Computed values

AlHf2N MAX phase [No. 194] by r2SCAN+rVV10 -> mean linear thermal expansion coefficient at 300 K within the full quasi-harmonic approximation (r2SCAN) 7.0 10⁻⁶/K, degree of cancellation of the positive thermal expansivity contribution by negative-γ phonon modes at T = 300 K (r2SCAN meta-GGA) 0.00 %, maximum coefficient of linear thermal expansion in any direction at 300 K (r2SCAN) 7.1 10⁻⁶/K, min. directional CLTE (r2SCAN, 300 K) 6.6 10⁻⁶/K, coefficient of linear thermal expansion α along the lowest-expansion axis (300 K, vdW-corrected r²SCAN) 6.6 10⁻⁶/K
rhombohedral C4NbZr3 [No. 166] by G₀W₀@r2SCAN -> τe at 2 eV (G₀W₀) 10.0 fs, inelastic mean free path (IMFP) of 2 eV electrons from G₀W₀ 5.2 nm, inelastic mean free path (IMFP) of 5 eV electrons from G₀W₀ 1.3 nm, τh at 2 eV (G₀W₀) 15.2 fs, hot-hole inelastic mean free path λh at 2 eV from one-shot GW 7.4 nm
rhombohedral C4TaZr3 [No. 166] by G₀W₀@r2SCAN -> τe at 2 eV (G₀W₀) 11.9 fs, inelastic mean free path (IMFP) of 2 eV electrons from G₀W₀ 8.4 nm, inelastic mean free path (IMFP) of 5 eV electrons from G₀W₀ 1.4 nm, τh at 2 eV (G₀W₀) 16.4 fs, hot-hole inelastic mean free path λh at 2 eV from one-shot GW 8.3 nm
monoclinic zinc tungstate, start: r²SCAN by G₀W₀@r2SCAN -> lowest direct Eg^QP (G0W0 from r2SCAN) 4.68 eV, offset of the smallest direct gap above the band gap in G0W0 starting from r2SCAN 0.02 eV
Zr2Zn [I4/mmm], (103) surface by r2SCAN+rVV10 -> WF 4.28 eV
magnesium aluminum oxide spinel [No. 227], gap: HSE06, wavelength: 589, thickness: 500 by DFT-r2SCAN -> calculated Kane energy at the minimum direct band gap 12.41 eV
orthorhombic Cu2KS4V [No. 40] by r2SCAN+rVV10 -> cell volume per atom 21.4 Å^3/atom
tetragonal cerium(IV) silicate [No. 141] by r2SCAN0 -> formation energy from the elements -3.36 eV/atom [experiment: formation enthalpy -1972 kJ/mol (powder, 298 K, oxide melt solution calorimetry)]
monoclinic Cu2La4O [No. 12] by r2SCAN+rVV10 -> volumetric mass density 6.86 g/cc, E_hull (compound itself excluded from the hull) 37 meV per atom, cohesive energy 4.95 eV/atom, total density of states (TDOS) at EF 0.72 per eV per atom
monoclinic Al2InP3 [No. 9] by r2SCANh (remark: without LO-TO splitting) -> highest Γ-point phonon frequency 447 1/cm
orthorhombic germanium monoselenide [No. 63] by r2SCAN+D4 -> cell volume per atom 26.6 Å^3/atom [experiment: GeSe (Pnma): volume 22.57 Å³/atom (diffraction)]
orthorhombic cobalt monoboride [No. 62] by DFT-PBEsol -> magnetization M 0.00 μB/atom
marcasite-type ruthenium diarsenide [No. 58] by HSE06, of the electrons alone, at long wavelengths -> birefringence magnitude 0.490, real part of the refractive index 4.061
monoclinic BiCaO5Ta [No. 4] by r2SCANh -> magnetization M 0.00 μB/atom
hexagonal Cu3GaZn4 [No. 187] by anisotropic Eliashberg theory in r2SCAN -> Tc (anisotropic Eliashberg, r2SCAN) 0.0 K
orthorhombic C2NbTh [No. 62] by DFT-PBEsol -> electron-phonon-coupling-weighted log-average phonon energy 31.9 meV, intrinsic London penetration depth 82 nm, ξ0 (clean limit) 778 nm, product λ⟨ω²⟩ of EPC constant and mean square phonon frequency 688 meV²